Computed values

Calculations on Rb3K2LiBi2 [R-3m] with TASK (remark: doubtful) yield a hole mass (harmonic mean over directions) of 1.517 m_e.
With r²SCAN, we obtain for lithium niobate-type magnesium titanate (ε_biax = +2% in the (0001) plane, all other strains zero) a hole mass (harmonic mean over directions) of 2.261 m_e, an energy relative to the unstrained cell of 11.17 meV/atom and a mean in-plane stress, positive in tension of 8.383 GPa.
As measured, WSe2 (monolayer, P63/mmc) has a hole mass of 0.45 m_e (monolayer, temperature dependence of Shubnikov-de Haas oscillation amplitude). Calculations on WSe2 (tungsten diselenide) [P-6m2] (at 4 gigapascals) with GFN1-xTB (tight binding) (remark: doubtful) yield a hole mass (harmonic mean over directions) of 0.736 m_e.
With GLLB-SC, we obtain for C9H10N2 [P2_1] a hole mass (harmonic mean over directions) of 3.571 m_e.
With vdW-DF, we obtain for NaLi5S6 [R32] a hole mass (harmonic mean over directions) of 0.810 m_e.
With r²SCAN+D3(BJ), we obtain for NbF5 (niobium pentafluoride) [P4/n] (at 6 gigapascals) (remark: doubtful) a hole mass (harmonic mean over directions) of 4.654 m_e.
Calculations on BaLa2Nb2O9 [I4/mmm] (uniaxial strain ∥ [100]: -1%) with PBEsol yield a hole mass (harmonic mean over directions) of 1.673 m_e, an energy relative to the unstrained cell of 1.225 meV/atom and a uniaxial stress, positive in tension of -2.732 GPa.
Calculations on MgCd3SSe3 [P3m1] ((0001) in-plane biaxial strain of -4.5%) with r²SCAN+rVV10 yield a hole mass (harmonic mean over directions) of 0.355 m_e, an energy relative to the unstrained cell of 31.64 meV/atom and a mean in-plane stress, positive in tension of -4.150 GPa.
Calculations on RbLaS2 [R-3m] (on the lattice of RbLaSe2) with PBEsol yield a hole mass (harmonic mean over directions) of 0.811 m_e.
With r²SCAN, we obtain for Ag2InBiI6 [R3] a hole mass (harmonic mean over directions) of 0.444 m_e, a shear modulus (Hill average) of 4.13 GPa, a Young's modulus (Hill average) of 11.15 GPa, an elastic constant C11 of 25.74 GPa and an elastic constant C12 of 13.83 GPa.
Calculations on Sc3Ga2N5 [I-4m2] ((001) in-plane biaxial strain of -1.2%) with r²SCAN yield a hole mass (harmonic mean over directions) of 1.004 m_e, an energy relative to the unstrained cell of 2.283 meV/atom and a mean in-plane stress, positive in tension of -2.319 GPa.
Calculations on S2As2O9 [P2_1/c] (at 1 gigapascals) with HSE06+D3(BJ) (remark: doubtful) yield a hole mass (harmonic mean over directions) of 2.030 m_e.
Calculations on C5H5NTe3 [P-1] with rVV10 (remark: doubtful: the gap is so narrow that the bands may be inverted) yield a hole mass (harmonic mean over directions) of 0.628 m_e.
With rev-vdW-DF2, we obtain for monoclinic benzene (C6H6) (remark: doubtful) a hole mass (harmonic mean over directions) of 3.873 m_e.
Calculations on Cs2SeI6 [Fm-3m] with WC (remark: doubtful) yield a hole mass (harmonic mean over directions) of 0.829 m_e.
Calculations on NiTa2Br12 [P-1] with PBEsol (remark: doubtful) yield a hole mass (harmonic mean over directions) of 2.472 m_e.